Simulation summary

Task: estimate the PBE+D3(BJ) result for Cu2SbBr (P3m1).
Answer: lattice parameter along the a axis 4.015 Å, lattice parameter c 20.13 Å, mass density 5.830 g cm⁻³ and average nearest-neighbour interatomic distance 2.464 Å

Task: estimate the MACE-MPA-0 (machine-learned potential) result for In2AlNSb2 (I-4m2) (-3% equibiaxial strain in (001)).
Answer: energy relative to the unstrained structure 7.808 meV/atom and average in-plane normal stress (+ tensile, − compressive) -1.524 GPa

Q: What does DFT-r2SCAN give for NbW2MoSe8 (P-6m2) (remark: doubtful: it includes the strain energy of another functional's geometry)?
A: The heat of formation is -0.72 eV atom⁻¹.

Q: What does GW (G₀W₀@PBE) give for α-NaOH (Cmcm)?
A: The calculated smallest valence-to-conduction band gap at the same k-point is 5.624 eV.

Q: What does DFT-PBE give for CsCl-type CsI (Pm-3m)?
A: The heat of formation is -1.63 eV atom⁻¹.
When CsI (Pm-3m) is measured, the formation enthalpy is -346.6 kJ/mol (298.15 K, evaluated thermochemical data).

Q: What does DFT-PBE give for a sheet of InCr3O4Cl4 (ε_biax = +0.75% in plane)?
A: The net magnetic moment μ is 0.75 μB per atom.

Task: estimate the DFT-PBE result for CdGa2SnSb4 (Cm).
Answer: calculated band gap 0.00 eV

Task: estimate the PBE+D3(BJ) result for TaMo3Se8 (P-6m2) (-1.6% equibiaxial strain in (0001)) (remark: doubtful).
Answer: density of electronic states g(E) within roughly 0.4 eV on either side of the Fermi level 0.216 states/eV per atom

Q: What does PBE+D3 give for a sheet of GaS?
A: The calculated band gap is 2.46 eV.

Q: What does DFT-PBE give for TiTaRu2 (P4/mmm) (+0.5% equibiaxial strain in (001)) (remark: doubtful: the average over energy may be far from the value at the Fermi level itself, and can even change the other way)?
A: The density of electronic states g(E) within roughly 0.2 eV on either side of the Fermi level is 0.816 states/eV per atom.

Task: estimate the DFT-PBE result for GaAl2PAs2 (P3m1) (-1.5% uniaxial deformation along [0001]).
Answer: V/N 22.4 Å^3/atom

Q: What does rigid-ion Morse (force field) give for Ca2TiSiO6 (P4/mmm) (-2.25% uniaxial deformation along [001])?
A: The V/N is 10.4 Å^3/atom.
Experimentally, unstrained Ca2TiSiO6 (Fm-3m) has a volume of 10.17 Å³/atom (diffraction).

Task: estimate the DFT-PBE result for Hf7NbC4 (R3m).
Answer: density of electronic states g(E) within roughly 0.4 eV on either side of the Fermi level 0.434 states/eV per atom

Q: What does DFT-r2SCAN give for Pb2MoO5 (C2/m)?
A: The V/N is 17.5 Å^3/atom.
In experiments on it, the volume is 16.98 Å³/atom (diffraction).

Q: What does rev-vdW-DF2 give for a sheet of SnSSe (ε_biax = +2.4% in plane)?
A: The calculated smallest valence-to-conduction band gap at the same k-point is 1.300 eV.

Q: What does DFT-r2SCAN give for tetragonal PbTiO3 (remark: doubtful)?
A: The electron effective mass m* is 0.94 m0.